When tetragonal LiTlO2 [I4_1/amd, No. 141] is calculated with SCAN, the calculated band gap is 0.6 eV.
We ran DFT-PBEsol on rock-salt YSe [Fm-3m] and found that its bulk modulus is 88 GPa. Experimentally, it has a bulk modulus of 82 GPa (powder, high-pressure energy-dispersive XRD).
We ran SevenNet-l3i5 (machine-learned potential) on cubic Ba2InVO6 [Fm-3m, No. 225] (remark: without LO-TO splitting) and found that its highest zone-center phonon frequency is 725 cm-1.
When hexagonal TiWVC [P6_3mc, No. 186] is calculated with DFT (LDA), the volume is 13 Å³/atom.